Computed values

Calculations on B2S2Te (space group I4_1md, tetragonal) with GGA-PBEsol yield a directionally averaged hole effective mass (harmonic mean) of 0.434 m_0.
Calculations on ZrMoN2 (space group P-6m2) with PET-OMat-S (machine-learned potential) yield a min. optical phonon freq. at Γ (imag. as negative) of 147.8 cm^-1.
With MACE-MPA-0+D3(BJ) (machine-learned potential), we obtain for GaAlAs2 (space group P3m1) a bulk elastic modulus of 82 GPa.
With PBE+U, we obtain for BeCr2O4 (space group Pnma) a length of lattice vector a of 9.985 Å, a lattice constant b of 5.809 Å and a c of 4.600 Å. In the lab, it shows a = 4.555, b = 9.792, c = 5.665 Å (olivine-type orthorhombic, 295 K, Pbnm setting, synchrotron X-ray powder diffraction, on the paper's own axes).
Calculations on Ti3CN2 (space group P2_1/m, monoclinic) with GGA-PBE yield a mean atomic volume of 9.8 A^3/atom.
With GGA-PBE, we obtain for Ga2Al2N2AsP (space group P2, monoclinic) ((001) in-plane biaxial strain of +0.5%) an E_strained − E_unstrained of 0.418 meV per atom and an avg. in-plane stress (+ = tension) of 0.808 GPa.
With HSE06@PBE, we obtain for sphalerite zinc selenide a computed electronic band gap of 2.37 eV. Experimentally, ZnSe (F-43m) has a band gap of 2.8 eV (0 K).
With GGA-PBEsol, we obtain for Al2PBi (space group R-3m) (+2.4% biaxial strain in the (0001) plane) a length of lattice vector a of 3.779 Å, a c of 20.31 Å, a ρ_calc of 5.830 g cm⁻³, an average nearest-neighbor distance of 2.665 Å, a shortest Bi nearest-neighbour distance of 2.998 Å and a largest Bi–ligand distance in the first coordination shell of 2.998 Å.